- Mg6TiO8 in Fm-3m, #225, -1% uniaxial strain along [001]: CAM-B3LYP atomic volume 9.9 Å³ per atom
- BaCaIr2O8 in C2, #5: r2SCAN meta-GGA atomic volume 15.5 Å³ per atom
- RuCu3Ti5 in I-4m2, #119: PET-OMat-S (machine-learned potential) atomic volume 16.9 Å³ per atom
- Mg4Nb2S9 in P63/m: HSE06 hybrid DFT atomic volume 20.5 Å³ per atom
- Cd4Mg3S2Se5 in R3m, #160: vdW-DF3-opt1 atomic volume 20.9 Å³ per atom
- NbNi8 in I4/mmm, #139: SevenNet-l3i5 (machine-learned potential) atomic volume 11.5 Å³ per atom
- tin monoselenide in P-6m2, #187: HSE06 hybrid DFT atomic volume 27.2 Å³ per atom; vs experiment: SnSe (Fm-3m): volume = 27.27 Å³/atom (diffraction)
- beta-yttrium pyrosilicate in C2/m, #12, at 3 GPa: PET-OMat-S (machine-learned potential) atomic volume 13.0 Å³ per atom; vs experiment: Y2Si2O7 (C2/m) at ambient pressure: volume = 12.91 Å³/atom (100 K, diffraction)
- Cs2PdHgBr6 in I4/mmm, #139, -1% uniaxial strain along [100]: PET-OMat-S (machine-learned potential) atomic volume 36.7 Å³ per atom
- Tl3Bi in P6_3/mmc, #194: PET-MAD-S 1.6 (machine-learned potential) atomic volume 34.7 Å³ per atom
- Ti4TaCrB4 in P3m1: HSE06 hybrid DFT (remark: doubtful) atomic volume 13.6 Å³ per atom
- NbW3S4Se4 in Imm2, #44: GFN1-xTB (tight binding) atomic volume 17.6 Å³ per atom
- phosphorus trifluoride in P6_3, #173, at 2 GPa: r2SCAN+D3(BJ) atomic volume 14.0 Å³ per atom
- Cd3CaO4 in Cmmm: r2SCAN meta-GGA atomic volume 13.3 Å³ per atom
- Mg3Rh4Ga in P4/mmm, #123: HSE06 hybrid DFT atomic volume 14.3 Å³ per atom
- Cu4CdSnS6 in P2/m, #10: HSE12s atomic volume 18.1 Å³ per atom
- Fe4Ir2GaGe in P-4m2: r2SCAN meta-GGA atomic volume 12.9 Å³ per atom
- Mg3Pd4Ga2 in P-3m1, #164: HSE06 hybrid DFT atomic volume 15.6 Å³ per atom
- C5FeO5 in C2/c, #15, +1.2% biaxial strain in the (100) plane: HSE06+D3 atomic volume 16.2 Å³ per atom; vs experiment: unstrained C5FeO5 (C2/c): volume = 16.01 Å³/atom (diffraction)
- In3Ga2As3Sb2 in Imm2, #44, +3% uniaxial strain along [010]: TM atomic volume 28.4 Å³ per atom
- PtAg2CuSn2 in Immm, #71: SevenNet-l3i5 (machine-learned potential) atomic volume 19.3 Å³ per atom
- Li3MoO3H3 in R3, #146: PET-OMAD-S (machine-learned potential) atomic volume 9.8 Å³ per atom
- PtAuF6 in R-3, #148, at 4 GPa: r2SCAN meta-GGA atomic volume 12.8 Å³ per atom
- Nb2Mo3Se10 in Cm, #8: GFN1-xTB (tight binding) (remark: doubtful: it relaxed to a cell whose proportions differ from the given one's by over 8%) atomic volume 18.7 Å³ per atom
- InGa3BAs5 in R3m, #160, at 2 GPa: r2SCAN meta-GGA atomic volume 21.5 Å³ per atom
- NaTlBr2Cl2 in Cm, #8: HSE06+D3 atomic volume 29.1 Å³ per atom
- Y2NbCu6 in P6/mmm, #191: r2SCAN+D3(BJ)-ATM+SOC atomic volume 15.7 Å³ per atom
- orthorhombic bismuth(III) selenide in Pnma, #62, -0.75% uniaxial strain along [010]: PET-OMat-S (machine-learned potential) atomic volume 30.3 Å³ per atom; vs experiment: unstrained Bi2Se3 (Pnma): volume = 28.11 Å³/atom (diffraction)
- C28H18N2O2 in P2_1/c, #14, at 1.5 GPa: r2SCAN+D4 atomic volume 8.5 Å³ per atom; vs experiment: C28H18N2O2 (P21/c) at ambient pressure: volume = 9.75 Å³/atom (296 K, diffraction)
- Pb3S2Se in C2/c, #15: DFT-LDA atomic volume 26.4 Å³ per atom
- Sn3GeC10 in R3m, #160: SCAN+rVV10 atomic volume 11.1 Å³ per atom
- InB4N2P3 in R3m, #160: rev-vdW-DF2 atomic volume 11.3 Å³ per atom